1. gamma-InSe (space group No. 160), Ta<sub>In</sub> defect (site 2 of 2), sublattice concentration 1/14: LDA (remark: doubtful) calculated widest gap near the Fermi level 0.343 eV; vs experiment: undoped InSe (rhombohedral, R3m): band gap = 1.32 eV (indirect)
2. Pb<sub>4</sub>S<sub>3</sub>Se (space group No. 42), In<sub>Pb</sub> defect (next to 5 S and 1 Se), sublattice concentration 1/16: HSE06 calculated widest gap near the Fermi level 0.296 eV, calculated gap between filled and empty levels 0.000 eV
3. AgNi<sub>2</sub>AsO<sub>6</sub> (space group No. 146): r2SCAN+rVV10 calculated widest gap near the Fermi level 0.285 eV, calculated gap between filled and empty levels 0.285 eV
4. MgZnSi<sub>2</sub>P<sub>4</sub> (space group No. 82): vdW-DF3-opt1 calculated widest gap near the Fermi level 1.298 eV, calculated gap between filled and empty levels 1.298 eV
5. Sn<sub>12</sub>GeSiO<sub>16</sub> (space group No. 156), V<sub>O</sub><sup>0</sup> defect (site 6 of 8), 30-site supercell: HISS calculated widest gap near the Fermi level 1.453 eV, calculated gap between filled and empty levels 1.453 eV
6. LaGaOSe<sub>2</sub> (space group No. 29), V<sub>O</sub><sup>0</sup> defect, 40-site supercell: evGW0@r2SCAN (remark: doubtful) calculated widest gap near the Fermi level 1.170 eV
7. Sr<sub>2</sub>YTaO<sub>6</sub> (space group No. 14), Ru<sub>Ta</sub> defect, sublattice concentration 1/4: r2SCAN calculated widest gap near the Fermi level 1.687 eV, calculated gap between filled and empty levels 1.687 eV; vs experiment: undoped Sr2YTaO6 (P21/c): band gap = 4.7 eV (powder, diffuse reflectance)
8. Hf2Pt2AlSb (space group Fdd2), Ta substituting for Hf, 1 in 8: r2SCAN calculated widest gap near the Fermi level 1.197 eV, calculated gap between filled and empty levels 0.000 eV
9. B-V<sub>2</sub>O<sub>5</sub> (space group No. 15), Rh<sub>V</sub> defect, 12.5% Rh doping: DD-r2SCANH (remark: doubtful) calculated widest gap near the Fermi level 1.174 eV; vs experiment: undoped V2O5 (Pmmn): band gap = 2.3 eV
10. MgO<sub>2</sub> (space group No. 205), Ru<sub>Mg</sub> defect, sublattice concentration 1/8: HSE06 calculated widest gap near the Fermi level 2.429 eV, calculated gap between filled and empty levels 2.429 eV, net spin moment of the cell 2 μB, largest spin moment on one atom 0.907 μB; vs experiment: MgO2 (Pa-3): optical gap = 4.41 eV (nanostructure, UV-Vis absorption)
11. GaS (space group No. 166): HSE06+D3(BJ) calculated widest gap near the Fermi level 2.444 eV, calculated gap between filled and empty levels 2.444 eV; vs experiment: GaS (3-layer polytype, R-3m): band gap = 2.55 eV (film, room-temperature photoluminescence)
12. In<sub>6</sub>GaP<sub>7</sub> (space group No. 1): MS0 calculated widest gap near the Fermi level 1.227 eV, calculated gap between filled and empty levels 1.227 eV
13. Zn<sub>2</sub>SnO<sub>4</sub> (space group No. 65): mBJ calculated widest gap near the Fermi level 2.701 eV, calculated gap between filled and empty levels 2.701 eV
14. InGaBAs<sub>3</sub> (space group No. 44): r2SCAN0 calculated widest gap near the Fermi level 1.574 eV, calculated gap between filled and empty levels 1.574 eV
15. FrPbCO<sub>3</sub>F (space group No. 187): HSE06 calculated widest gap near the Fermi level 4.607 eV, calculated gap between filled and empty levels 4.607 eV
16. MgHgZn2Te4 (space group I-4), Sb substituting for Hg, 1 in 4: HSE06 calculated widest gap near the Fermi level 0.641 eV, calculated gap between filled and empty levels 0.000 eV